Simulation summary

Task: estimate the SevenNet-l3i5 (machine-learned potential) result for Pt₆CoNiSi₈ (Cm).
Answer: atomic volume 15 Å³ per atom

Q: What does DFT (PBEsol) give for potassium tetrachloridoferrate(III) (KFeCl₄) (P2₁/c) (FM state)?
A: The atomic volume is 29 Å³ per atom.
In the lab, KFeCl4 (P21) shows a volume of 29.37 Å³/atom (293 K, diffraction).

Q: What does PET-OMat-S (machine-learned potential) give for TiAlC₂ (P4/mmm)?
A: The atomic volume is 10 Å³ per atom.

Task: estimate the DFT (PBE) result for Co₃NiSi₈ (I4/mmm) (+2% equibiaxial strain in (001)).
Answer: atomic volume 13 Å³ per atom

Q: What does AM05 give for Mn₃InC (Pm3̄m) (antiferromagnetic order between adjacent (111) planes)?
A: The atomic volume is 12 Å³ per atom.

Q: What does DFT (PBEsol) give for K10N3I (P-6m2) (+2.4% uniaxial strain along [0001])?
A: The atomic volume is 37 Å³ per atom.

Task: estimate the PW91 result for cubic lead(II) zirconate (Pm3̄m).
Answer: atomic volume 15 Å³ per atom
In the lab, PbZrO3 (Pbam) shows a volume of 14.25 Å³/atom (300 K, diffraction).

Task: estimate the PET-OMat-S (machine-learned potential) result for HfRhGe (P6̄2m) (-1% equibiaxial strain in (0001)).
Answer: atomic volume 16 Å³ per atom

Q: What does DFT (r2SCAN) give for CsCl-type IrAl (at p = 7.5 GPa)?
A: The atomic volume is 13 Å³ per atom.

Task: estimate the rigid-ion Morse (force field) result for SnSiO₄ (P6̄m2).
Answer: atomic volume 23 Å³ per atom

Task: estimate the rev-vdW-DF2 result for Bi₂FeAlO₆ (Pmm2) (+2% equibiaxial strain in (001)) (remark: not the ground state).
Answer: atomic volume 13 Å³ per atom

Q: What does MACE-MPA-0 (machine-learned potential) give for Sc₂YAlO₆ (P6̄m2)?
A: The atomic volume is 13 Å³ per atom.